Computed values

crystal	symmetry	case	theory	remark	calculated bandgap [eV]	observed
C4H10N2O2	Pnma	-0.8% biaxial strain in the (100) plane	r2SCAN+D3(BJ)	-	4.86	-
In3Te2	R-3m	under 3 GPa	HSE06	-	0.00	-
Y2SeO6	I-42m	-	AM05	-	3.07	-
YbCuIn5	P4/mmm	-	SCAN+rVV10	4f levels left out	0.00	-
InSc2Al4N7	R3m	-	HSE06	-	2.69	-
TiNb4	Fmmm	-	TM	-	0.00	-
Cs2LiScCl6	Fm-3m	-	HSE06	-	5.40	-
epsilon-TiO	-	+1.5% biaxial (0001) strain at constant perpendicular cell length	HSE06	-	0.00	-
Mo4Ru6CoNi	Cm	+1.5% uniaxial strain along [001]	BEEF-vdW	-	0.00	-
Sr3CaAu6Ag2	F222	under 1 GPa	GGA-PBEsol	-	0.00	-
C2H5NO2	P31	at 4 GPa	rVV10	-	4.69	C2H5NO2 (P31) at ambient pressure: optical gap = 4.86 eV (UV-vis transmission)
D019 Ni3In	-	biaxial ε∥ = +1.5%, (0001) plane	HSE06	-	0.00	unstrained Ni3In (P63/mmc): band gap = 0 eV (a metal, no gap)
V2Pt3	Immm	under 3 GPa	LDA	-	0.00	-
Pt5PdCo6	Immm	-	r²SCAN	-	0.00	-
Si4CN3	Cmmm	-	MS0	-	0.00	-
IrCo5	P-62m	sheared by +1.2% between the [1-100] and [0001] axes	r²SCAN	-	0.00	-
ZrTiS4	P2/m	-3% biaxial strain in the (100) plane	HSE06+D3	-	0.61	-
HgBr2	Cmc21	-	r2SCAN+D3(BJ)	-	2.63	band gap = 3.5 eV (end member of Hg(Br,I)2 series)
UOsGa5	P4/mmm	-	HSE12	-	0.00	-
UNi2Si2	P4/nmm	-	PBEsol+SOC	not the ground state; doubtful	0.00	UNi2Si2 (ThCr2Si2 type, I4/mmm): band gap = 0 eV (a metal, no gap)
C4Cl4S3	P-1	under 3 GPa	HSE06+D3(BJ)	-	2.71	-
alpha-Mg2V2O7	P21/c	-3% uniaxial strain along [010]	HSE06	-	4.93	-
Rb2SnH5F	I4mm	+1.5% uniaxial deformation along [100]	HSE06	-	2.98	-
Ag4Ga4SeSTe6	Pm	-	BEEF-vdW	-	0.00	-
HfNb2MoC4	C2/m	+1.5% uniaxial deformation along [001]	LDA	-	0.00	-
h-ZrRuP	P-62m	+0.5% biaxial strain in the (11-20) plane	LDA	-	0.00	unstrained ZrRuP (P-62m): band gap = 0 eV (a metal, no gap)
RuF2Br2	Cmmm	-	rVV10+SOC	not the ground state	0.18	-
Mo2NiPt	Pmm2	under 4 GPa	r2SCAN+SOC	-	0.00	-
CuMn2InS4	I-42m	-	MS-PBEl	-	1.44	-
Na2PtS2	Immm	-0.8% uniaxial deformation along [010]	r²SCAN	-	0.94	-
Zn6S2Se3Te	Pm	-	rSCAN	-	1.45	-
Ni2PbGa2	P63/mmc	-	HSE06	-	0.00	-